Crystal	Space group	System	Functional	Remark	Result	measured
A-site-ordered perovskite calcium copper ruthenate	-	double counting: following, kelvin: 600	PBEsol+DMFT at 600 K	-	magnetic-ion character at the poorer band edge in DMFT, set to 0 if gapless or if a wide band determines the gap 0.0 %	-
3R-silver nickelate	R-3m	double counting: following, kelvin: 600	PBEsol+DMFT at 600 K	-	magnetic-ion character at the poorer band edge in DMFT, set to 0 if gapless or if a wide band determines the gap 0.0 %	-
EuNi5H4	Cmmm	-	DFT-r2SCAN	-	calculated band-gap energy 0.00 eV	-
aluminium tantalate	F-43m	-	DFT-HSE06	-	volume per atom 23.5 Å³ per atom	AlTaO4 (C2/m): volume 11.73 Å³/atom (diffraction)
magnesium molybdate	P6422	-	DFT-PBE	-	net spin moment 0.00 μ_B/atom	-
ordered ScSb0.5As0.5	R-3m	-	r2SCAN+rVV10	-	ρ 5.26 g/cm³; ΔE vs. competing phases 18 meV atom⁻¹; cohesive energy (E_coh) 4.92 eV per atom; total density of states (TDOS) at EF 0.15 per eV per atom	-
KBa2Au2Bi	P-3m1	-	r2SCAN+rVV10	-	formation enthalpy -0.77 eV per atom	-
Ag3Co2F7	Imm2	-	r2SCAN+U	-	ρ 6.05 g/cm³; ΔE vs. competing phases 45 meV atom⁻¹	-
Ag2Mn3F12	C2	-	DFT-PBE	-	net spin moment 0.65 μ_B/atom	-
vanadium(III) fluoride	Fd-3m	-	r2SCAN+U	-	max. atomic moment 1.54 μ_B; saturation magnetization 0.33 T; energy of the lowest non-ferromagnetic order relative to the ferromagnetic state 7 meV per magnetic atom	-
Ti5Be4Zn	P4/mmm	-	DFT-r2SCAN	-	formation enthalpy -0.17 eV per atom	-
BaBeO2	Cmce	-	a calculation of Ce³⁺'s light (PBEsol ΔSCF and a learned potential's force constants)	-	width of each of the two Ce³⁺ emission bands at 300 K 313 meV	-
Rb3Gd2O5	P2/m	-	DFT-r2SCAN	-	volume per atom 18.4 Å³ per atom	-
U3Pt7	I4/mmm	-	DFT-r2SCAN	-	formation enthalpy -0.92 eV per atom	-
Cs2TeI5Br	I4mm	-	r2SCAN+rVV10	-	ρ 4.75 g/cm³; ΔE vs. competing phases 7 meV atom⁻¹; cohesive energy (E_coh) 2.42 eV per atom	-
Na5CoO4F2	P-1	-	DFT-r2SCAN	-	max. atomic moment 2.86 μ_B; saturation magnetization 0.00 T; energy of the lowest non-ferromagnetic order relative to the ferromagnetic state -41 meV per magnetic atom	-
HfRh3B	Pm-3m	-	DFT-r2SCAN	-	formation enthalpy -0.82 eV per atom	-
La5Re2O12	C2/m	-	DFT-r2SCAN	-	formation enthalpy -3.08 eV per atom	-
KH3C2O6	R-3	-	DFT-HSE06	-	calculated band-gap energy 7.14 eV	-
Pb8Fe3F24	P-1	-	r2SCAN+U	the magnetic order is undecided	net spin moment 0.17 μ_B/atom	-
SrVReO6	P4/nmm	-	the learned potential PET-OMATPES, at its own relaxed structure and not DFT's	-	equilibrium volume predicted by a machine-learned interatomic potential 12.31 Å³ per atom; MLFF-predicted E_form after MLFF relaxation -2.400 eV per atom; energy relative to competing phases from a machine-learning potential at its own optimized geometries 37 meV atom⁻¹	-
K3NiO4	I-42m	-	DFT-r2SCAN	-	ρ 2.70 g/cm³; ΔE vs. competing phases 146 meV atom⁻¹; cohesive energy (E_coh) 3.44 eV per atom	-
lithium tin trichloride	P63	-	DFT-HSE06	-	calculated band-gap energy 4.41 eV	-
ordered K0.5Na0.5CdH3	R32	-	DFT-r2SCAN	-	volume per atom 13.0 Å³ per atom	-
gadolinium mononitride	Fm-3m	-	DFT-r2SCAN	-	bulk modulus 159 GPa	-
ZnIn2At4	P21	-	r2SCAN+rVV10	-	ρ 6.69 g/cm³; ΔE vs. competing phases 19 meV atom⁻¹	-
Cu4CrF15	C2/c	-	r2SCAN+U	-	net spin moment 0.00 μ_B/atom	-
thallium(I) chromate	P-3m1	-	DFT-PBE	-	volume per atom 19.6 Å³ per atom	Tl2CrO4 (Pnma): volume 17.91 Å³/atom (diffraction)
CrTaCl7	P42/mmc	-	r2SCAN+rVV10	-	formation enthalpy -1.52 eV per atom	-
Na2AgSbS4	I-42m	-	DFT-r2SCAN	-	formation enthalpy -0.65 eV per atom	-
Cs2MgSiTe4	I-42m	-	r2SCAN+rVV10	-	volume per atom 37.2 Å³ per atom	-
GdPtAs	P63mc	-	DFT-r2SCAN	-	elastic shear modulus 45 GPa; Young's modulus E 119 GPa	-